First-principles data

The (010) facet of AlIn₂PSb₂ in Cm (8.8 Å slab) was studied in LDA, where its theoretical band-gap energy equals 0.97 eV. As measured, Bi2Te3 (R-3m) has a band gap of 0.13 eV (rhombohedral tetradymite, earlier experiments). Within HSE06@PBE, rhombohedral Bi₂Te₃ is found to have a theoretical band-gap energy of 0.76 eV. Experiment gives bulk CsBr (CsCl type, Pm-3m) a band gap of 7.3 eV (mostly low-temperature values). Within PBEsol, the (110) surface of CsCl-type CsBr in Pm-3m (9.0 Å film) is found to have a theoretical band-gap energy of 3.86 eV. An ultrathin sheet of SnZrS₄ in P2/m (1 ML) was studied in LDA (remark: doubtful: the gap is so narrow that the bands may be crossed or inverted), where its theoretical band-gap energy equals 0.14 eV. The (001) facet of WAg₄O₄ in I4/mmm (7.3 Å slab) was studied in PBE, where its theoretical band-gap energy equals 0.16 eV. Within HSE03, MoVS₄ in P1̄ is found to have a theoretical band-gap energy of 0.00 eV. Within HSEsol, AlSc₃N₄ in R3̄m is found to have a theoretical band-gap energy of 1.16 eV. Measurements on bulk SiC (2H, P63mc) find a band gap of 3.33 eV. Within GLLB-SC, the (101̄0) facet of wurtzite SiC (10.7 Å layer with hydrogen surface passivation) is found to have a theoretical band-gap energy of 4.48 eV. An ultrathin sheet of GaInSe₂ was studied in PBE, where its theoretical band-gap energy equals 1.80 eV. Within rev-vdW-DF2, a sheet of SnZnSe2 in R3m (2 layers) is found to have a theoretical band-gap energy of 0.57 eV. When SiO2 (P3221) is measured, the band gap is 9.0 eV (quartz, approximate). α-quartz SiO2 in P3221 was studied in GW (G0W0 from PBE), where its theoretical band-gap energy equals 8.71 eV. NiCoFe₂ in I4̄m2 was studied in PBE, where its theoretical band-gap energy equals 0.00 eV. Measurements on bulk Ni4Mo (I4/m) find a band gap of 0 eV (metallic, no gap). The (001) facet of Ni₄Mo in I4/m (5.3 Å slab) was studied in PBEsol, where its theoretical band-gap energy equals 0.00 eV. In experiments on SnO2 (Pbcn), the band gap is 3.74 eV (film, optical transmission). The (001) facet of α-PbO2-type SnO₂ (5.3 Å slab) was studied in PBE, where its theoretical band-gap energy equals 0.90 eV. Within PBE+D3(BJ), the (112̄0) facet of SiPb in P6₃mc (6.6 Å slab) is found to have a theoretical band-gap energy of 0.00 eV. Within HSEsol, Zn₂Cd₃S₃Te₂ in P1 is found to have a theoretical band-gap energy of 1.47 eV.